With PBEsol, we obtain for Ti2Ta2NbWCo2 (P-4m2) (1 + 1 superlattice) a volume per atom of 15 A^3/atom.
With r2SCAN, we obtain for the Co-Cu-Al compound Co2CuAl2 (I4mm) a volume per atom of 11 A^3/atom.
With BEEF-vdW, we obtain for the hafnium zirconium titanium nitride HfZrTiN (Cm) (1 + 1 superlattice) a volume per atom of 17 A^3/atom.
With MACE-MPA-0 (machine-learned potential), we obtain for the Cu-Pd-Au-Sn compound Cu2PdAuSn2 (I4mm) (1 + 1 superlattice) a volume per atom of 18 A^3/atom.
Calculations on the Ta-Mo compound TaMo3 (Immm) with PET-OMAD-S (machine-learned potential) yield a volume per atom of 16 A^3/atom.
With r2SCAN, we obtain for LaPtCuZn2 (P4/nmm) a volume per atom of 19 A^3/atom.
With r2SCAN, we obtain for A-type Ce2O3 a volume per atom of 15 A^3/atom. Measurements on Ce2O3 (P321) find a volume of 15.80 Å³/atom (diffraction).
With PBEsol, we obtain for TaNbAs4 (P2/m) (1 + 1 superlattice) a volume per atom of 18 A^3/atom.
With PBEsol, we obtain for cubic SrF2 (Fm-3m) a volume per atom of 16 A^3/atom. Measurements on it find a volume of 15.54 Å³/atom (diffraction).
With PBEsol, we obtain for ZnSiPSb (Cc) a volume per atom of 22 A^3/atom.
With EAM (force field), we obtain for ZrTiNi4 (Cmmm) (remark: doubtful: it relaxed to a cell whose proportions differ from the given one's by over 8%) a volume per atom of 13 A^3/atom.
With PBEsol, we obtain for the cerium gold germanide CeAuGe (P6_3mc) a volume per atom of 22 A^3/atom. When it is measured, the volume is 22.79 Å³/atom (diffraction).
With r2SCAN+D3(BJ), we obtain for 1T-HfSe2 (P-3m1) a volume per atom of 25 A^3/atom.
With r2SCAN, we obtain for HfV2MoN2 (Imm2) a volume per atom of 12 A^3/atom.
Calculations on PtSn4-type IrSn4 with PET-OMat-S (machine-learned potential) yield a volume per atom of 24 A^3/atom. Experiment gives IrSn4 (I41/acd) a volume of 22.66 Å³/atom (diffraction).
Calculations on the Nb-Mo-W-Al compound NbMoWAl (P4/mmm) (2 + 2 superlattice) with r2SCAN+SOC yield a volume per atom of 16 A^3/atom.
With PBEsol, we obtain for the Rh-Pt-Ti compound Rh2PtTi4 (R-3m) a volume per atom of 16 A^3/atom.
Calculations on MoWAl10 (P321) (2 + 2 superlattice) with rSCAN yield a volume per atom of 15 A^3/atom.
With PBEsol, we obtain for the V-Zn-Al-Ga compound VZnAlGa (I-4m2) (3 + 3 superlattice) a volume per atom of 14 A^3/atom.
With r2SCAN, we obtain for Hf2ZrScNb4 (Cmm2) (2 + 2 superlattice) a volume per atom of 20 A^3/atom.
With rMS-RPBEl, we obtain for the strontium carbide SrC2 (C2/m) a volume per atom of 20 A^3/atom. When SrC2 (I4/mmm) is measured, the volume is 19.09 Å³/atom (diffraction).
Calculations on Mo6MgCd (Pm-3) (1 + 1 superlattice) with PBEsol yield a volume per atom of 16 A^3/atom.
With MACE-MPA-0 (machine-learned potential), we obtain for the nickel oxide NiO (P4_2/mmc) a volume per atom of 11 A^3/atom. Measurements on NiO (Fm-3m) find a volume of 9.08 Å³/atom (diffraction).
With MACE-MPA-0 (machine-learned potential), we obtain for the Ba-Mg-Co-Pt compound Ba2Mg4CoPt (C2/m) (2 + 2 superlattice) a volume per atom of 27 A^3/atom.
Calculations on SrPtSnSiGe (P4mm) (2 + 2 superlattice) with HSEsol yield a volume per atom of 21 A^3/atom.
Calculations on the yttrium selenide YSe2 (Immm) with MACE-MPA-0 (machine-learned potential) yield a volume per atom of 25 A^3/atom.
Calculations on BaPbTi2S6 (P4/mmm) (2 + 2 superlattice) with r2SCAN yield a volume per atom of 22 A^3/atom.
Calculations on AgC2N3 (Cmcm) with HSE06+D3 (remark: doubtful: two programs disagree under rev-vdW-DF2) yield a volume per atom of 15 A^3/atom. As measured, AgC2N3 (Pnma) has a volume of 14.53 Å³/atom (diffraction).
Calculations on the molybdenum ruthenium platinum silicide Mo2RuPtSi2 (P2_1/c) (2 + 2 superlattice) with PET-MAD-S 1.6 (machine-learned potential) yield a volume per atom of 14 A^3/atom.
With PBEsol, we obtain for the Li-Nb-Fe-Sn compound LiNbFeSn (F-43m) a volume per atom of 14 A^3/atom.
Calculations on ordered Sn0.5Ge0.5O2 (Cmmm) (1 + 1 superlattice) with r2SCAN yield a volume per atom of 11 A^3/atom.
Calculations on HgCN2 (R-3m) with LDA yield a volume per atom of 13 A^3/atom. Experimentally, HgCN2 (P21/c) has a volume of 15.25 Å³/atom (diffraction).